Calculated properties

Task: estimate the r²SCAN result for the (110) surface of MgMnBi2S4Br2 (space group C2/m) (11.1 Å film) (remark: not the ground state).
Answer: maximum site-projected spin moment 4.481 Bohr magnetons

Q: What does LDA+U give for FeYF6 (space group Fm-3m, no. 225)?
A: The maximum site-projected spin moment is 4.351 Bohr magnetons.

Q: What does r²SCAN give for fluorite NpO2(311) surface (slab thickness = 8.0 Å) (remark: doubtful: the cell isn't fully relaxed)?
A: The maximum site-projected spin moment is 2.681 Bohr magnetons.

Q: What does HISS give for the (001) surface of Cs2MnSnTe4 (space group Fddd) (12.7 Å film)?
A: The maximum site-projected spin moment is 4.596 Bohr magnetons.

Q: What does GGA-PBEsol give for WMnGa2O8 (space group Cmmm, no. 65)?
A: The maximum site-projected spin moment is 2.460 Bohr magnetons.

Q: What does DFT-LDA give for Rh2BaF12 (space group P-1, no. 2)?
A: The maximum site-projected spin moment is 1.079 Bohr magnetons.

Q: What does r2SCAN+SOC give for CsVS2 (space group C2/c)?
A: The maximum site-projected spin moment is 0.002 Bohr magnetons.

Task: estimate the mBEEF result for Ca6CoNiMn2O12 (space group R32) (remark: not the ground state).
Answer: maximum site-projected spin moment 2.718 Bohr magnetons

Q: What does r²SCAN give for the F_C defect in CuBC4N4 (space group P-43m, no. 215) (1 of 16 replaced) (remark: doubtful: this method may have relaxed the cell to another structure than the given one)?
A: The maximum site-projected spin moment is 0.827 Bohr magnetons.

Q: What does MS0 give for CrIn2TeO8(010) surface (space group Cmmm, no. 65) (slab thickness = 10.3 Å)?
A: The maximum site-projected spin moment is 2.074 Bohr magnetons.

Task: estimate the r²SCAN result for a 2D sheet of Pt2MnSe6 (space group C2/m, no. 12) (2 monolayers).
Answer: maximum site-projected spin moment 3.351 Bohr magnetons

Q: What does TASK give for the neutral Vac_F defect (site 1 of 3) in InMgF5 (space group C2/c, no. 15) (simulation box of 28 atoms) (remark: doubtful: differences from other cells or methods may come from unequal k-meshes, smearings or other settings)?
A: The maximum site-projected spin moment is 0.391 Bohr magnetons.

Q: What does PBEsol+U give for AlVO3 (space group P21/m, no. 11) (remark: not the ground state)?
A: The maximum site-projected spin moment is 1.940 Bohr magnetons.

Task: estimate the GGA-PBEsol result for Al3Co2Rh(110) surface (space group P4/mmm, no. 123) (slab thickness = 6.1 Å) (remark: doubtful).
Answer: maximum site-projected spin moment 0.000 Bohr magnetons and spin polarization around the Fermi energy -16.14 %

Q: What does PBEsol+SOC give for trirutile VTa2O6 (remark: not the ground state)?
A: The maximum site-projected spin moment is 2.306 Bohr magnetons and the largest magnitude of the atomic orbital moment μL is 0.054 Bohr magnetons.

Task: estimate the r²SCAN result for Al15In8GeP24 (space group R3, no. 146).
Answer: maximum site-projected spin moment 0.148 Bohr magnetons

Task: estimate the HISS result for a (010) film of Co5Pt6Cu (about 11 Å thick ({110} on the underlying tetragonal axes), with Fe for the outermost Co) (remark: doubtful: the cells may be in different spin or electronic states, so their differences needn't come from the stated change).
Answer: maximum site-projected spin moment 3.709 Bohr magnetons

Task: estimate the HSE result for the Si_Mg defect in wolframite-type MoMgO4 (doped with 25% silicon) (remark: doubtful).
Answer: maximum site-projected spin moment 0.552 Bohr magnetons

Task: estimate the r2SCAN+rVV10 result for HCrO2 (space group Cc, no. 9).
Answer: maximum site-projected spin moment 2.519 Bohr magnetons

Q: What does M06-SX give for the neutral H_i defect in PbCoO6At (space group P312, no. 149) (simulation box of 27 atoms) (remark: doubtful: differences from other cells or methods may come from unequal k-meshes, smearings or other settings)?
A: The maximum site-projected spin moment is 0.358 Bohr magnetons.

Q: What does r²SCAN give for Tm2Ba3O5Cl2 (space group I4/mmm, no. 139)?
A: The maximum site-projected spin moment is 1.919 Bohr magnetons.

Q: What does r²SCAN give for the Zn_Fe defect in Rh2O3(II)-type Fe2O3 (space group Pbcn, no. 60) (1 of 16 replaced)?
A: The maximum site-projected spin moment is 4.079 Bohr magnetons.

Q: What does HSEsol give for FeO (space group Fm-3m)?
A: The maximum site-projected spin moment is 3.713 Bohr magnetons.
Measurements on it find an ordered moment of 4.03 μB (for Fe, for the composition Fe₀.₉₉O, at 8 K, by neutron diffraction, on a powder).

Q: What does LAK give for CrMgCs2H6 (space group P-3m1, no. 164)?
A: The maximum site-projected spin moment is 2.041 Bohr magnetons.

Task: estimate the r²SCAN result for CrCdTlCl6(11-20) surface (space group P312, no. 149) (slab thickness = 6.5 Å).
Answer: maximum site-projected spin moment 2.724 Bohr magnetons

Q: What does r2SCAN+rVV10 give for Ni2SiO4 spinel?
A: The maximum site-projected spin moment is 1.681 Bohr magnetons.
Experiment gives Ni2SiO4 (Pnma) an ordered moment of 2.08 μB (for Ni, 2 K, neutron powder diffraction).

Q: What does GGA-PBEsol give for FeF2(110) surface (space group C2/m, no. 12) (slab thickness = 9.2 Å) (remark: not the ground state)?
A: The maximum site-projected spin moment is 3.611 Bohr magnetons.

Q: What does GGA-PBEsol give for Nb substituting for Al (site 3 of 3) in Al4CO4 (space group Cmc21) (12.5% Nb) (remark: doubtful: differences from other cells or methods may come from unequal k-meshes, smearings or other settings)?
A: The maximum site-projected spin moment is 0.805 Bohr magnetons.

Task: estimate the r²SCAN result for the (010) surface of Na2CuF4 (space group P21/c) (4.6 Å film).
Answer: maximum site-projected spin moment 0.735 Bohr magnetons

Task: estimate the MVS result for the neutral Vac_Li defect (next to 4 Li and 4 Mg) in MgLi2Si (space group F-43m, no. 216) (simulation box of 64 atoms).
Answer: maximum site-projected spin moment 0.025 Bohr magnetons

Task: estimate the r²SCAN result for the neutral Kr_i defect in FeSr2O3 (space group Immm, no. 71) (simulation box of 30 atoms).
Answer: maximum site-projected spin moment 3.482 Bohr magnetons

Q: What does HSE give for MgFeC2O6 (space group R-3)?
A: The maximum site-projected spin moment is 3.709 Bohr magnetons.